Crystal; Space group; System; Functional; Remark; Result; expt.
GaAs (gallium arsenide); Pa-3; keeping the InAs lattice; B3LYP; doubtful: the run may have ended in a false, metastable or unconverged electronic or spin state; calculated smallest valence-to-conduction band gap at the same k-point 0.534 eV; unstrained GaAs (ZnS type, F-43m): band gap 1.35 eV (298 K)
MnFePd2; P4/mmm; -; DFT (PBEsol); "not the ground state; doubtful: it includes the strain energy of another functional's geometry"; heat of formation 0.01 eV atom⁻¹; -
ZrHfSe4; P-4m2; -; DFT (PBEsol); -; mean atomic volume 23.3 Å3/atom; -
BaPbNb2O6; P4mm; +1% biaxial strain parallel to (001); CHGNet 0.3.0 (machine-learned potential); -; "E_strained − E_unstrained 1.735 meV atom⁻¹; ⟨σ_∥⟩ (tension positive) 2.137 GPa"; -
TiNbCSi; R3m; at 6 GPa; DFT (PBE); -; mean atomic volume 13.2 Å3/atom; -
InGaAlP3; P3m1; +1% biaxial strain parallel to (0001); AM05; -; mean atomic volume 22.3 Å3/atom; -
CaCuF4; I4/mcm; -; CHGNet 0.3.0 (machine-learned potential); -; mean atomic volume 13.1 Å3/atom; volume 12.43 Å³/atom (diffraction)
Co2Cu3; R-3m; -1.5% biaxial strain parallel to (0001); EAM (force field); -; "E_strained − E_unstrained 5.226 meV atom⁻¹; ⟨σ_∥⟩ (tension positive) -5.087 GPa"; -
AgFeSi2O6; C2/c; -; PBE+U; -; calculated band gap on the k-point mesh, which may exceed the true gap (0 if below 0.1 eV) 1.95 eV; -
HfZr2SnO8; Amm2; -; DFT (PBEsol); -; heat of formation -3.04 eV atom⁻¹; -
Al6P4SbAs; Cm; -; DFT (PBEsol); doubtful; directional harmonic mean hole mass ⟨1/m_h*⟩⁻¹ 0.463 m0; -
NiO (nickel oxide); R-3m; -; PBEsol+U; doubtful; directional harmonic mean hole mass ⟨1/m_h*⟩⁻¹ 0.908 m0; NiO (rocksalt, Fm-3m): hole mass 6 m_e
MnAsS; Pnma; -; DFT (PBE); not the ground state; "density of states within about 0.4 eV of the Fermi energy 0.418 states/eV per atom; spin polarisation in the vicinity of the Fermi level 19.76 %; maximum local spin moment 3.701 μ_B"; -
Cs2CuNbSe4; Fddd; uniaxial strain ∥ [001]: +4.5%; DFT (PBEsol); -; "longest Se bond length in the first coordination shell 2.424 Å; strain averaged over the two transverse directions -0.891 %"; -
GaAl3As3Sb; Ima2; -; DFT (PBE); doubtful: it includes the strain energy of another functional's geometry; total energy with respect to the R3m-ordered phase 2.908 meV atom⁻¹; -
InGaS2; P-3m1; +1.5% biaxial strain in the (0001) plane, other dimensions held; PBE+D3; -; calculated electronic band gap 0.57 eV; -
Ga4Se3S; P3m1; ε_biax = -3.6% in the (0001) plane, all other strains zero; SevenNet-l3i5+D3(BJ) (machine-learned potential); -; lowest optical phonon frequency at Γ (imaginary shown as negative) 18.60 cm-1; -
alpha-GeSe; Pnma; +1.5% uniaxial strain along [001], other dimensions held; r2SCAN+rVV10; -; "mean nearest-neighbour distance 2.558 Å; distance from selenium to the closest atom in its first coordination shell 2.558 Å; longest Se bond length in the first coordination shell 2.564 Å"; -
AuCd; Pm-3m; keeping the AuZn lattice; DFT (PBEsol); -; density of states within about 0.2 eV of the Fermi energy 0.219 states/eV per atom; -
Sr2TiNbO6; P4/mmm; +1.6% uniaxial strain along [001]; r2SCAN meta-GGA; -; density of states within about 0.2 eV of the Fermi energy 0.196 states/eV per atom; -
Rb3InO2; R-3c; -; DFT (PBE); -; heat of formation -0.79 eV atom⁻¹; -
SrPbHf2O6; P4/mmm; -; vdW-DF-cx; doubtful; directional harmonic mean hole mass ⟨1/m_h*⟩⁻¹ 1.814 m0; -
C (carbon); Fd-3m; -; B3PW91; -; calculated electronic band gap 6.18 eV; band gap 5.45 eV (diamond, 298 K)
SrNiOTe; Cmcm; -; DFT (PBEsol); -; lowest optical phonon frequency at Γ (imaginary shown as negative) 21.87 cm-1; -